strontium stannate [R-3c, #167] was studied in r2SCAN, where its volume equals 13.2 Å³ per atom. Experimentally, SrSnO3 (Pnma) has a volume of 13.07 Å³/atom (diffraction).